DFT results

We ran HISS on a (110) slab of RuNiCuAl2 [I4mm] (8.4-Å-thick slab) and found that its work function φ is 4.94 eV.
We ran HISS on a (110) slab of TiTaIr2 [P4/mmm] (8.2-Å-thick slab) and found that its work function φ is 4.62 eV.
We ran DFT-HSE06 on a (010) film of ScAu5 (about 8 Å thick) and found that its work function φ is 4.45 eV.
When the (101) surface of B11 TiAg [P4/nmm] (10.8 Å film) is calculated with DFT-r2SCAN, the work function φ is 4.10 eV.
We ran DFT (LDA) on a thin film exposing the (100) face of manganese aluminum (approximately 8 Å thick, indexed in the ordered unit cell, with Sn on the outermost Al sites) and found that its work function φ is 4.46 eV.
We ran MS1 on a thin film exposing the (11-20) face of PtAg3 (film thickness ~8 Å, {110}-oriented with respect to the parent cubic axes, Au in place of the outermost Ag) and found that its work function φ is 4.90 eV.
We ran DFT-PBEsol on a (001) slab of ordered Mg0.8Zn0.2In [P-1] (13.5-Å-thick slab) and found that its work function φ is 3.89 eV.
When a sheet of monoclinic VTe2 [C2/m] (1 layer) is calculated with HSE03 (remark: doubtful), the work function φ is 5.46 eV. Measurements on VTe2 (P-3m1) find a work function of 4.7 eV (film, 1 layer, (001) face, 300 K, synchrotron photoemission).